alpha-Sr2CrO4 (I4/mmm) | r²SCAN | a-axis lattice constant 3.786 Å | c-axis length 12.65 Å | mass per unit volume 5.335 g/cm^3 | mean nearest-neighbour (NN) spacing 2.091 Å | shortest interatomic distance 1.893 Å; vs experimental value: a = 3.819, c = 12.505 Å (powder XRD)
SiSn (P4322), (001) surface, 11.9 Å film, hydrogen-capped | HSE06 | computed direct band gap 1.572 eV
tetragonal PtCu3La2Ge4 (P-4m2, #115), neutral germanium vacancy (site 1 of 3), 30-atom cell | HSE06 | D(E) averaged from about 0.4 eV below to about 0.4 eV above EF 0.346 states/eV per atom
monoclinic FeMn3B2C2 (Pm, #6) | HSE06 | D(E) averaged from about 0.4 eV below to about 0.4 eV above EF 0.175 states/eV per atom | electron spin polarization in an energy window around EF -39.71 % | largest on-site spin moment 3.671 Bohr magnetons
orthorhombic Co5IrSc6(010) slab (Cmmm, #65), 6.6 Å film | r2SCAN+rVV10 | D(E) averaged from about 0.2 eV below to about 0.2 eV above EF 0.723 states/eV per atom | electron spin polarization in an energy window around EF -31.05 % | largest on-site spin moment 1.476 Bohr magnetons
monoclinic CdPbS2 (Cm, #8), bismuth-for-lead substitution (site 2 of 3), 8.33% Bi | HSE06 | computed largest eigenvalue gap in the neighborhood of the Fermi level 1.694 eV | computed E_gap (HOMO-LUMO) 0.000 eV
Ba2Ag6As5 (I4/mmm), neutral Ba vacancy, 26-atom cell, from the pure elements | PET-MAD-S 1.6 (machine-learned potential) | defect formation enthalpy ΔHf 3.97 eV
cubic Ir3Ru(111) slab (Pm-3m, #221), 11.0 Å film | r2SCAN+SOC | surface energy per unit area 2.60 J/m^2
tetragonal Al4Mo2Sc(101) slab (I4/mmm, #139), 4.1 Å film | SG4 | D(E) averaged from about 0.2 eV below to about 0.2 eV above EF 0.797 states/eV per atom
AuPdCa2, (110) film, about 10 Å thick, with Mg for the outermost Ca | r²SCAN | work function φ 3.69 eV
InSbGeTe4, cadmium-for-indium substitution in a sheet, 1 in 4 | HSE06 (remark: doubtful) | net magnetic moment of the simulation cell (spin only) 1 Bohr magnetons
CaGeSeO6 (P312), (11-20) surface, 9.8 Å film | LDA | electron affinity 5.17 eV
TaTi2Sn2Se10 (C2/m), sheet, 2 layers | r2SCAN+D3(BJ)-ATM | energy of cleavage 0.29 J/m^2
Mn3AuN (Pm-3m), neutral B interstitial, 35-atom cell | HSE06 (remark: not the ground state) | net magnetic moment of the simulation cell (spin only) 77.92 Bohr magnetons | largest on-site spin moment 3.706 Bohr magnetons
MgLaPd (P-62m), neutral Mg-on-La antisite, 27-atom cell | GGA-PBEsol | D(E) averaged from about 0.4 eV below to about 0.4 eV above EF 0.710 states/eV per atom
CsRbPdS2 (Imm2), (010) surface, 11.0 Å film | GGA-PBEsol | surface energy per unit area 0.48 J/m^2